How well do first-principles methods describe Sc6IrTe2 (P-62m)?

Lattice constant c
- calculated, DFT (r2SCAN): 3.838 Å
- expt.: 3.861 Å (polycrystal, 295 K, powder X-ray diffraction)
- expt.: 3.844 Å (polycrystal, 1.5 K, neutron diffraction)

Lattice constant a
- calculated, DFT (r2SCAN): 7.758 Å
- expt.: 7.691 Å (polycrystal, 295 K, powder X-ray diffraction)
- expt.: 7.669 Å (polycrystal, 1.5 K, neutron diffraction)